DFT results

According to r2SCAN, ordered In₀.₅Ga₀.₅Bi [P3m1] (remark: doubtful; metallic, and in good metals electrons carry most of the heat; the lattice part leaves out scattering by electrons, so may be too high) has a lattice thermal conductivity (κ_xx + κ_yy + κ_zz)/3 at room temperature of 4.685 W m⁻¹ K⁻¹, a lattice thermal conductivity perpendicular to the c axis at room temperature of 4.687 W m⁻¹ K⁻¹ and an average lattice thermal conductivity of the isotopically pure crystal at room temperature of 4.698 W m⁻¹ K⁻¹.
According to PET-MAD-S 1.6 (machine-learned potential), cubic BAs [F4̄3m] has a lattice thermal conductivity (κ_xx + κ_yy + κ_zz)/3 at room temperature of 1250 W m⁻¹ K⁻¹ and an average lattice thermal conductivity of the isotopically pure crystal at room temperature of 1433 W m⁻¹ K⁻¹. As measured, it has a thermal conductivity of 1300 W/(m K) (cubic).
According to PET-OMAD-S (machine-learned potential), CaMg₂Bi₂ [P3̄m1] has a lattice thermal conductivity (κ_xx + κ_yy + κ_zz)/3 at room temperature of 3.567 W m⁻¹ K⁻¹, a lattice thermal conductivity perpendicular to the c axis at room temperature of 3.551 W m⁻¹ K⁻¹, a c-axis lattice thermal conductivity at room temperature of 3.597 W m⁻¹ K⁻¹ and an average lattice thermal conductivity of the isotopically pure crystal at room temperature of 3.580 W m⁻¹ K⁻¹. When it is measured, the thermal conductivity is 2.9 W/(m K) (polycrystal, 302 K, less the electrons' part).
At the PET-MAD-S 1.6 (machine-learned potential) level, wurtzite BP [P6₃mc] shows a lattice thermal conductivity (κ_xx + κ_yy + κ_zz)/3 at room temperature of 424.6 W m⁻¹ K⁻¹, a lattice thermal conductivity perpendicular to the c axis at room temperature of 438.1 W m⁻¹ K⁻¹, a c-axis lattice thermal conductivity at room temperature of 397.8 W m⁻¹ K⁻¹ and an average lattice thermal conductivity of the isotopically pure crystal at room temperature of 457.0 W m⁻¹ K⁻¹. In the lab, BP (F-43m) shows a thermal conductivity of 490 W/(m K) (295 K, time-domain thermoreflectance). In the lab, BP (cubic, F-43m) shows a thermal conductivity of 500 W/(m K) (298 K).
At the PET-MAD-S 1.6+D3(BJ) (machine-learned potential) level, ordered Ga₀.₅Al₀.₅N [P4̄m2] shows a lattice thermal conductivity (κ_xx + κ_yy + κ_zz)/3 at room temperature of 115.9 W m⁻¹ K⁻¹, a lattice thermal conductivity perpendicular to the c axis at room temperature of 131.9 W m⁻¹ K⁻¹, a c-axis lattice thermal conductivity at room temperature of 83.75 W m⁻¹ K⁻¹ and an average lattice thermal conductivity of the isotopically pure crystal at room temperature of 125.9 W m⁻¹ K⁻¹.
At the r2SCAN level, ordered CuGa₀.₅Al₀.₅S₂ [I4̄] (remark: doubtful) shows a lattice thermal conductivity (κ_xx + κ_yy + κ_zz)/3 at room temperature of 7.872 W m⁻¹ K⁻¹, a lattice thermal conductivity perpendicular to the c axis at room temperature of 7.668 W m⁻¹ K⁻¹ and an average lattice thermal conductivity of the isotopically pure crystal at room temperature of 7.901 W m⁻¹ K⁻¹.
According to PET-OMat-S+D3(BJ) (machine-learned potential), ordered Mg₀.₈Zn₀.₂O [I4/mmm] (biaxial ε_∥ = +1.2%, (001) plane) has a lattice thermal conductivity (κ_xx + κ_yy + κ_zz)/3 at room temperature of 16.49 W m⁻¹ K⁻¹, a lattice thermal conductivity perpendicular to the c axis at room temperature of 18.34 W m⁻¹ K⁻¹ and an average lattice thermal conductivity of the isotopically pure crystal at room temperature of 17.09 W m⁻¹ K⁻¹.
At the PET-OMat-S (machine-learned potential) level, ringwoodite (Mg₂SiO₄) shows a lattice thermal conductivity (κ_xx + κ_yy + κ_zz)/3 at room temperature of 28.55 W m⁻¹ K⁻¹ and an average lattice thermal conductivity of the isotopically pure crystal at room temperature of 29.36 W m⁻¹ K⁻¹. Experiment gives Mg2SiO4 (forsterite, Pnma) a thermal conductivity of 3.3 W/(m K) (ceramic).
According to r2SCAN, zincblende LuN has a lattice thermal conductivity (κ_xx + κ_yy + κ_zz)/3 at room temperature of 85.61 W m⁻¹ K⁻¹ and an average lattice thermal conductivity of the isotopically pure crystal at room temperature of 85.69 W m⁻¹ K⁻¹.
At the PBEsol level, ordered MgTe₀.₂₅Se₀.₇₅ [Pm3̄m] shows a lattice thermal conductivity (κ_xx + κ_yy + κ_zz)/3 at room temperature of 4.885 W m⁻¹ K⁻¹ and an average lattice thermal conductivity of the isotopically pure crystal at room temperature of 4.930 W m⁻¹ K⁻¹.
At the PET-MAD-S 1.6 (machine-learned potential) level, MgCdZnO₃ [P3m1] (biaxial ε_∥ = -1.5%, (0001) plane) shows a lattice thermal conductivity (κ_xx + κ_yy + κ_zz)/3 at room temperature of 18.24 W m⁻¹ K⁻¹, a lattice thermal conductivity perpendicular to the c axis at room temperature of 22.88 W m⁻¹ K⁻¹, a c-axis lattice thermal conductivity at room temperature of 8.964 W m⁻¹ K⁻¹ and an average lattice thermal conductivity of the isotopically pure crystal at room temperature of 19.53 W m⁻¹ K⁻¹.
At the PET-OMAD-S (machine-learned potential) level, B₇N₄P₃ [I4̄m2] (at 3 gigapascals) shows a lattice thermal conductivity (κ_xx + κ_yy + κ_zz)/3 at room temperature of 129.1 W m⁻¹ K⁻¹, a lattice thermal conductivity perpendicular to the c axis at room temperature of 156.1 W m⁻¹ K⁻¹ and an average lattice thermal conductivity of the isotopically pure crystal at room temperature of 141.3 W m⁻¹ K⁻¹.
At the PET-OMAD-S (machine-learned potential) level, ScAlN2 [R-3m] (-1.6% uniaxial strain along [11-20]) shows a lattice thermal conductivity (κ_xx + κ_yy + κ_zz)/3 at room temperature of 25.69 W m⁻¹ K⁻¹, a lattice thermal conductivity perpendicular to the c axis at room temperature of 26.29 W m⁻¹ K⁻¹, a c-axis lattice thermal conductivity at room temperature of 24.48 W m⁻¹ K⁻¹ and an average lattice thermal conductivity of the isotopically pure crystal at room temperature of 25.69 W m⁻¹ K⁻¹.
According to PET-OMAD-S (machine-learned potential), stannite BeCu2SnSe4 [I-42m] has a lattice thermal conductivity (κ_xx + κ_yy + κ_zz)/3 at room temperature of 7.046 W m⁻¹ K⁻¹, a lattice thermal conductivity perpendicular to the c axis at room temperature of 7.303 W m⁻¹ K⁻¹, a c-axis lattice thermal conductivity at room temperature of 6.532 W m⁻¹ K⁻¹ and an average lattice thermal conductivity of the isotopically pure crystal at room temperature of 7.205 W m⁻¹ K⁻¹.
At the PBEsol level, ordered In₀.₇₅Al₀.₂₅P₀.₇₅Sb₀.₂₅ [R3m] (remark: doubtful) shows a lattice thermal conductivity (κ_xx + κ_yy + κ_zz)/3 at room temperature of 15.99 W m⁻¹ K⁻¹, a lattice thermal conductivity perpendicular to the c axis at room temperature of 14.75 W m⁻¹ K⁻¹, a c-axis lattice thermal conductivity at room temperature of 18.49 W m⁻¹ K⁻¹ and an average lattice thermal conductivity of the isotopically pure crystal at room temperature of 16.12 W m⁻¹ K⁻¹.
At the PET-OMAD-S+D3(BJ) (machine-learned potential) level, chalcopyrite MgSiAs₂ (biaxial ε_∥ = -0.8%, (100) plane) shows a lattice thermal conductivity (κ_xx + κ_yy + κ_zz)/3 at room temperature of 5.493 W m⁻¹ K⁻¹, a lattice thermal conductivity perpendicular to the c axis at room temperature of 5.647 W m⁻¹ K⁻¹, a c-axis lattice thermal conductivity at room temperature of 5.184 W m⁻¹ K⁻¹ and an average lattice thermal conductivity of the isotopically pure crystal at room temperature of 5.533 W m⁻¹ K⁻¹.
At the PBEsol level, zincblende ZnSe [F4̄3m] shows a lattice thermal conductivity (κ_xx + κ_yy + κ_zz)/3 at room temperature of 20.02 W m⁻¹ K⁻¹ and an average lattice thermal conductivity of the isotopically pure crystal at room temperature of 21.07 W m⁻¹ K⁻¹. In experiments on ZnSe (F-43m), the thermal conductivity is 19 W/(m K) (300 K).
According to PET-OMAD-S (machine-learned potential), ordered Ba₀.₅Sr₀.₅Te [P4/mmm] (at 3 gigapascals) has a lattice thermal conductivity (κ_xx + κ_yy + κ_zz)/3 at room temperature of 8.676 W m⁻¹ K⁻¹, a lattice thermal conductivity perpendicular to the c axis at room temperature of 9.181 W m⁻¹ K⁻¹, a c-axis lattice thermal conductivity at room temperature of 7.668 W m⁻¹ K⁻¹ and an average lattice thermal conductivity of the isotopically pure crystal at room temperature of 8.829 W m⁻¹ K⁻¹.
At the PET-OMat-S+D3(BJ) (machine-learned potential) level, Y2S3 [C2/c] shows a lattice thermal conductivity (κ_xx + κ_yy + κ_zz)/3 at room temperature of 4.494 W m⁻¹ K⁻¹ and an average lattice thermal conductivity of the isotopically pure crystal at room temperature of 4.508 W m⁻¹ K⁻¹.
According to PET-OMAD-S (machine-learned potential), ordered AlP₀.₈As₀.₂ [I4̄m2] (uniaxial strain ε = -3.6% along [100]) has a lattice thermal conductivity (κ_xx + κ_yy + κ_zz)/3 at room temperature of 38.56 W m⁻¹ K⁻¹, a lattice thermal conductivity perpendicular to the c axis at room temperature of 44.52 W m⁻¹ K⁻¹ and an average lattice thermal conductivity of the isotopically pure crystal at room temperature of 38.56 W m⁻¹ K⁻¹.
According to PET-OMAD-S (machine-learned potential), AlBAs₂ [P4̄m2] (biaxial ε_∥ = -3%, (100) plane) has a lattice thermal conductivity (κ_xx + κ_yy + κ_zz)/3 at room temperature of 33.23 W m⁻¹ K⁻¹, a lattice thermal conductivity perpendicular to the c axis at room temperature of 42.16 W m⁻¹ K⁻¹, a c-axis lattice thermal conductivity at room temperature of 15.36 W m⁻¹ K⁻¹ and an average lattice thermal conductivity of the isotopically pure crystal at room temperature of 33.73 W m⁻¹ K⁻¹.
At the r2SCAN level, ordered Mg₀.₇₅Zn₀.₂₅Se [P4̄3m] shows a lattice thermal conductivity (κ_xx + κ_yy + κ_zz)/3 at room temperature of 15.23 W m⁻¹ K⁻¹ and an average lattice thermal conductivity of the isotopically pure crystal at room temperature of 16.27 W m⁻¹ K⁻¹.
According to PET-OMAD-S (machine-learned potential), tetragonal zircon BiVO4 [I41/amd] (+1.5% uniaxial strain along [001]) has a lattice thermal conductivity (κ_xx + κ_yy + κ_zz)/3 at room temperature of 1.789 W m⁻¹ K⁻¹, a lattice thermal conductivity perpendicular to the c axis at room temperature of 1.383 W m⁻¹ K⁻¹, a c-axis lattice thermal conductivity at room temperature of 2.603 W m⁻¹ K⁻¹ and an average lattice thermal conductivity of the isotopically pure crystal at room temperature of 1.790 W m⁻¹ K⁻¹. In the lab, unstrained BiVO4 (C2/c) shows a thermal conductivity of 1.74 W/(m K) (polycrystal, 96% dense, 295 K, laser flash diffusivity with DSC heat capacity).
At the r2SCAN level, AgAlO2 [P63/mmc] shows a lattice thermal conductivity (κ_xx + κ_yy + κ_zz)/3 at room temperature of 43.57 W m⁻¹ K⁻¹, a lattice thermal conductivity perpendicular to the c axis at room temperature of 46.74 W m⁻¹ K⁻¹, a c-axis lattice thermal conductivity at room temperature of 37.23 W m⁻¹ K⁻¹ and an average lattice thermal conductivity of the isotopically pure crystal at room temperature of 44.13 W m⁻¹ K⁻¹.